First-principles data

r2SCAN meta-GGA predicts that tetragonal FeLi4O5 (space group I4/m, #87) has a total magnetic moment per atom of 0.2 μB per atom.

r²SCAN+rVV10 gives Na2TaWO6 (space group P4/mmm) a theoretical bandgap of 0.0 eV.

r²SCAN+rVV10 predicts that barium monoferrite (BaFe2S4) has an electron effective mass of 2.82 m0.

r²SCAN, from the optical spectrum gives tetragonal CaCu4Zn2 (space group I4/mmm, #139) a ħω_p (Drude) of 5.78 eV.

G0W0@r²SCAN (with r²SCAN's spin-orbit coupling added) predicts that SrAl2Te4 (space group I422) has a theoretical Eg^dir (G0W0+SOC) of 2.88 eV and a smallest vertical gap minus band gap by single-shot GW including spin-orbit effects of 0.34 eV.

r2SCAN meta-GGA gives tetragonal F6Hg2Sr (space group I4/mmm, #139) a theoretical density of 7.49 g/cm3 and an atomization energy per atom of 3.37 eV atom⁻¹.

G0W0@r²SCAN gives monoclinic Ba2F4MoO3 (space group Cc, #9) a minimum direct G0W0 band gap (r2SCAN starting point) of 5.61 eV and an Eg,dir − Eg (G0W0 on r2SCAN) of 0.00 eV.

r2SCAN meta-GGA gives NaSrLaF6 (space group P3) an off-diagonal share of the lattice thermal conductivity at 300 K from r2SCAN Boltzmann transport of 11 %, a r2SCAN Boltzmann-transport lattice thermal conductivity anisotropy (highest/lowest direction) at 300 K of 1.76 and a fractional four-phonon contribution to the inverse lifetime of heat-carrying phonons at 300 K from Boltzmann transport theory at the r2SCAN level of 7 %.

linear response in PBEsol gives orthorhombic H2Hf3Pd (space group Pmmm, #47) a λ of 0.74.

r2SCAN meta-GGA gives TaBC2 (space group R-3m) a V/N of 12 Å^3/atom.

r²SCAN+rVV10 predicts that rhombohedral Li2MgNa2P2 (space group R-3m, #166) has a V/N of 18 Å^3/atom.

r²SCAN+rVV10 predicts that orthorhombic AsO5Sb (space group P2_12_12_1, #19) has a V/N of 14 Å^3/atom. Measurements on it find a volume of 14.04 Å³/atom (diffraction).